DFT results

W4ReMo3Sn4 (Amm2), -1.5% biaxial strain in the (100) plane
functional: HSE06
electronic density of states near the Fermi level (within about 0.4 eV): 0.305 states/eV per atom
energy relative to the unstrained structure: 10.26 meV atom⁻¹
mean in-plane stress (negative in compression): -6.287 GPa

Bi2InSe4 (#55), fixed InBi2S4 cell
functional: OFR2
electronic density of states near the Fermi level (within about 0.4 eV): 0.374 states/eV per atom

Pt4Pd4Si3Ge (#107)
functional: HISS
electronic density of states near the Fermi level (within about 0.4 eV): 0.151 states/eV per atom

Sc6AlGaO (P42/mmc)
functional: LDA
electronic density of states near the Fermi level (within about 0.4 eV): 0.986 states/eV per atom

CuNiLaNaAs2 (#187), biaxial ε∥ = -0.8%, (0001) plane
functional: HSE06
electronic density of states near the Fermi level (within about 0.4 eV): 0.267 states/eV per atom
energy relative to the unstrained structure: 1.636 meV atom⁻¹
mean in-plane stress (negative in compression): -1.631 GPa

Pd9HfPb2 (P-3m1)
functional: LDA
electronic density of states near the Fermi level (within about 0.4 eV): 0.238 states/eV per atom

NiNb2 (#65), Cmmm site ordering
functional: GGA-PBEsol
electronic density of states near the Fermi level (within about 0.4 eV): 1.088 states/eV per atom
ω_max(Γ) of the simulation cell: 263.5 1/cm
energy difference ΔE with respect to the Fmmm ordered configuration: 90.24 meV atom⁻¹

Sn8PdAgNi4 (#12), biaxial ε∥ = -3%, (001) plane
functional: vdW-DF-cx
electronic density of states near the Fermi level (within about 0.4 eV): 0.355 states/eV per atom

NiCu3Ti12 (#139)
functional: GGA-PBEsol
electronic density of states near the Fermi level (within about 0.4 eV): 1.038 states/eV per atom

Pt2VTa (#123), fixed VCrPt2 cell
functional: GGA-PBEsol
remark: doubtful
electronic density of states near the Fermi level (within about 0.4 eV): 0.624 states/eV per atom

Co3P2O8 (#64)
functional: r²SCAN
electronic density of states near the Fermi level (within about 0.4 eV): 0.339 states/eV per atom
near-EF spin polarization: -99.94 %
largest atomic spin magnetic moment: 2.703 μB
experiment: Co3P2O8 (P21/c): ordered moment 3.77 μB (single crystal, for Co, 4.2 K, single-crystal neutron diffraction)

C24H12Cl4N4O2S8 (#2), P = 0.5 GPa
functional: r²SCAN+D3(BJ)
electronic density of states near the Fermi level (within about 0.4 eV): 0.076 states/eV per atom

Ni4Pt4Mn3 (#71), biaxial ε∥ = -1.5%, (001) plane
functional: r²SCAN
remark: not the ground state
electronic density of states near the Fermi level (within about 0.4 eV): 0.820 states/eV per atom
near-EF spin polarization: -16.22 %
largest atomic spin magnetic moment: 3.756 μB

AlAg2 (#62)
functional: LAK
electronic density of states near the Fermi level (within about 0.4 eV): 0.240 states/eV per atom

Pt3NbSe6Te2 (#156)
functional: rev-vdW-DF2
electronic density of states near the Fermi level (within about 0.4 eV): 0.439 states/eV per atom

CuSr8N4 (#166)
functional: r²SCAN
electronic density of states near the Fermi level (within about 0.4 eV): 0.249 states/eV per atom